| compound | symmetry | system | experimental value | method | remark | result |
|---|---|---|---|---|---|---|
| TaMoS<sub>2</sub>Se<sub>2</sub> | P3m1 | V<sub>S</sub><sup>0</sup> (next to 3 Mo), 24-atom supercell, referenced to the pure elements | - | MACE-MPA-0 (machine-learned potential) | doubtful: it includes the strain energy of another functional's geometry | formation energy 2.65 eV |
| In<sub>2</sub>SiGeO<sub>7</sub> | Cm | - | - | PBEsol+D3(BJ) | - | volume 12.3 Å³ per atom |
| FeNi | P-6m2 | - | - | GGA-PBE | - | theoretical band gap 0.00 eV |
| Pt2Mo-type VNi<sub>2</sub>(001) surface | - | t<sub>film</sub> = 18.8 Å | - | GGA-PBEsol | - | work function 5.01 eV |
| PdNi | Pmmn | - | - | SevenNet-0 (machine-learned potential) | - | bulk modulus 188 GPa |
| epsilon-Cu<sub>3</sub>Sb(100) surface | Pmmn | t<sub>film</sub> = 8.6 Å | - | PBE+D4 | doubtful: it includes the strain energy of another functional's geometry | surface energy 1.27 J/m² |
| LaCuSb<sub>2</sub> | P4/nmm | Cu<sub>Sb</sub><sup>0</sup> (4-fold site), 32-atom host supercell | - | GGA-PBEsol | - | density of states within about 0.4 eV of the Fermi level 0.328 states/eV per atom |
| MnSiN<sub>2</sub> | Pna2<sub>1</sub> | - | band gap 3.5 eV (powder, diffuse reflectance) | PBE0 | - | theoretical widest gap near the Fermi level 4.615 eV; theoretical gap between filled and empty levels 4.615 eV; largest spin moment on one atom 3.982 μB |
| CdO | F-43m | (110) surface, 7.2 Å film | CdO (Fm-3m): smallest direct gap 2.22 eV (polycrystal, optical, degenerate n-type, annealed at 800 C, Burstein shifted, photocurrent spectroscopy) | PBE+D3 | - | theoretical smallest direct gap 0.635 eV |
| WMoSe<sub>4</sub> | Pmma | ultrathin sheet, 2-layer-thick film | bulk WMoSe4 (alloy, P63/mmc): smallest direct gap 1.6 eV (80 K, reflectance) | HSE06@PBE | - | theoretical smallest direct gap 1.743 eV |
| In<sub>2</sub>Al<sub>3</sub>P<sub>5</sub>(100) surface | Imm2 | t<sub>film</sub> = 6.0 Å | - | GGA-PBEsol | - | electron affinity 4.98 eV |
| InGa3AlP4As | Cm | - | - | r²SCAN | - | density 4.199 g/cm³; mean distance to the nearest neighbour 2.388 Å; lattice constant a 13.07 Å; lattice constant b 3.946 Å; lattice constant c 9.664 Å; β of the conventional cell 119.3 ° |